At the CHGNet 0.3.0 (machine-learned potential) level, CrN in P-6m2 shows an average volume per atom of 8 Å³ per atom. Experimentally, CrN (Fm-3m) has a volume of 8.92 Å³/atom (diffraction).